Calculated properties

- NbTaK₂O₆ [#123]: HSE06@PBE calculated minimum direct energy gap 3.850 eV
- AlScY₂O₆ [#187], (0001) plane strained biaxially by -0.5%: HSEsol calculated minimum direct energy gap 4.815 eV
- Ga₃InO₆ [#8], (010) plane strained biaxially by +0.5%: HSE06@PBE calculated minimum direct energy gap 3.437 eV [experiment: In0.5Ga1.5O3 (alloy, monoclinic beta-Ga2O3 type (dominant), C2/m): band gap = 4.55 eV (film)]
- hexagonal La2O2S [P-3m1], +6.75% shear strain between [11-20] and [1-100]: HSE06@PBE calculated minimum direct energy gap 4.674 eV
- TiZrPb₂O₆ [#99]: PBEsol0 calculated minimum direct energy gap 4.055 eV
- W₂CaBaO₈ [#82], pressure: 15 GPa: BLYP calculated minimum direct energy gap 4.167 eV
- GaAl6Sb7 [R3m]: PBEsol calculated minimum direct energy gap 0.528 eV
- SnGeS₂ [#31], pressure: 2 GPa: LDA (VWN) calculated minimum direct energy gap 1.052 eV